Computed values

BCoNi in #69 | revTPSS | volume: 8.4 Å³ per atom
La2NiSb4Zn in #115, under 2 GPa pressure | PBE | volume: 24.7 Å³ per atom
boron nitride in #187 | LDA | volume: 8.4 Å³ per atom [experiment: BN (F-43m): volume = 5.91 Å³/atom (diffraction)]
AuCoNbY in #38, +0.75% [001] uniaxial strain | SevenNet-l3i5 (machine-learned potential) | volume: 19.2 Å³ per atom